Cr2 Mg1 Se4 (space group Fd3̄m) / DFT-r2SCAN / magnetic moment 0.86 μB per atom
Ba2 O5 W1 (space group Pnma), (101) surface plane / DFT-r2SCAN / surface energy 0.51 J/m²
Ag1 Cd2 In1 S4 (space group Cm) / phonons at Γ and the response to a field (r2SCAN+rVV10) / static permittivity, as AMSET was given it 9.7 / polar phonon's effective energy 29 meV
Hg1 Rh4 Y3 (space group R3̄m), (101̄1) surface plane / DFT-PBEsol / work function 3.73 eV
Al2 Fe8 Si1 (space group C2/m) / Meep, on r2SCAN / wire-grid extinction ratio at 193 nm 26.3 dB / wire-grid transmittance at 193 nm 28 %
B2 Ca1 O6 Ti1 (space group R3̄), temperature: 300 / DFT-r2SCAN / lattice thermal conductivity in its best direction at 300 K by the Boltzmann equation in r2SCAN 10.15 W/(m K) / mean lattice thermal conductivity with one isotope of each element at 300 K by the Boltzmann equation in r2SCAN 9.02 W/(m K) / share of the heat-carrying phonons' scattering that is by four-phonon collisions at 300 K by the Boltzmann equation in r2SCAN 4.8 % / free path beyond which half of the heat is carried at 300 K by the Boltzmann equation in r2SCAN 22.8 nm / lattice thermal conductivity along a at 300 K by the Boltzmann equation in r2SCAN 10.15 W/(m K) / lattice thermal conductivity along b at 300 K by the Boltzmann equation in r2SCAN 10.15 W/(m K)
Au1 In1 Mg2 S4 (space group Cm), (201) surface plane / DFT-r2SCAN (remark: perhaps lowered by a distortion) / surface energy 0.44 J/m²
wolframite InTaO4 (space group P2/c) / r2SCANh / calculated band gap 5.18 eV
Cs1 Cu3 Se4 Ti1 (space group P2₁/m) / DFT-r2SCAN / calculated least direct gap 1.65 eV
N2 O3 Zr3 (space group Cmcm) / r2SCAN+rVV10 with independent particles and HSE06's gap, where absorption reaches 1 per μm (remark: by direct transitions alone, 0.14 eV above the indirect gap) / photon energy at which absorption reaches 1 per μm 4.23 eV
platinum manganese (space group P4/mmm) / DFT-r2SCAN / largest atomic moment 4.10 μB / magnetisation 0.00 T / size of the spin polarisation at Fermi level 0.00 % / lead of parallel spins over the best other order -123 meV per magnetic atom; vs lab value: ordered moment 4.3 μB (powder, for Mn, 295 K, neutron diffraction)
YAl3Ge3 (space group P63mc), (0001) surface / DFT-r2SCAN / surface energy 0.66 J/m²
As2 Ba1 In2 (space group P2/m) / DFT-r2SCAN / formation energy -0.82 eV per atom
As2 K1 Nb1 O8 (space group P2₁/c) / DFT-r2SCAN / shear modulus 17 GPa / Young's modulus 42 GPa
RhPb2 (space group I4/mcm), (211) surface / DFT-r2SCAN / surface energy 0.59 J/m²
Ge1 P4 Si1 Zn2 (space group I4̄) / DFT-r2SCAN / bulk modulus 89 GPa
P4 Si1 Sn1 Zn2 (space group I4̄) / DFT-HSE06 / calculated least direct gap 2.17 eV / calculated band gap with spin-orbit coupling 1.92 eV
As6 Re4 Se3 (space group R3m) / DFT-r2SCAN / free path beyond which half of the heat is carried at 300 K by the Boltzmann equation in r2SCAN 117.7 nm / share of the heat-carrying phonons' scattering that is by four-phonon collisions at 300 K by the Boltzmann equation in r2SCAN 1.7 %
Ho3Cd8 (space group R-3m) / DFT-r2SCAN (remark: 4f levels left out) / calculated band gap 0.00 eV
K2 O2 Sn1 (space group P1̄) / r2SCAN+rVV10 / magnetic moment 0.00 μB per atom
Ca1 Cr1 O3 (space group Pnma) / r2SCAN+U / volume 10.5 Å³ per atom
VS2I2 (space group P-1) / r2SCAN+rVV10 / shear modulus 10 GPa / Young's modulus 26 GPa
Hf3 In1 N2 (space group P6₃/mmc), (0001) surface plane / DFT-r2SCAN / surface energy 1.84 J/m²
Ca2 O32 Ta15 (space group R3̄) / G0W0@r2SCAN / narrowing of the bands at the Fermi level by G0W0 from r2SCAN -20 % / occupied bandwidth by G0W0 from r2SCAN 0.10 eV / quasiparticle weight Z at the Fermi level by G0W0 from r2SCAN 0.66
AuBi2 (space group I4/mmm) / r2SCAN+rVV10 / magnetic moment 0.00 μB per atom
Y4Bi3Te (space group I4/mmm) / r2SCAN+rVV10 / volume 30.7 Å³ per atom
HfTi2N2 (space group Immm) / r2SCAN+rVV10 / formation energy -1.74 eV per atom
B1 P1 Si2 (space group R3m) / DFT-r2SCAN / volume 15.8 Å³ per atom
Ru1 Sc1 Sn1 (space group I4/mmm) / DFT-r2SCAN / formation energy -0.66 eV per atom
Li3 Mn1 O3 (space group P4₂/mnm) / Boltzmann equation in r2SCAN / share of the lattice thermal conductivity that is tunnelling between modes at 300 K by the Boltzmann equation in r2SCAN 18.17 % / mean width of the phonons, as a share of their frequency, in r2SCAN at 300 K 6.0 %
Ti2MoCu (space group Fm-3m) / r2SCAN, Reuss's bound at 300 K / Reuss bulk modulus at 300 K by r2SCAN 160.0 GPa
CsNaZnTe2 (space group C2/c) / r2SCAN+rVV10 / magnetic moment 0.00 μB per atom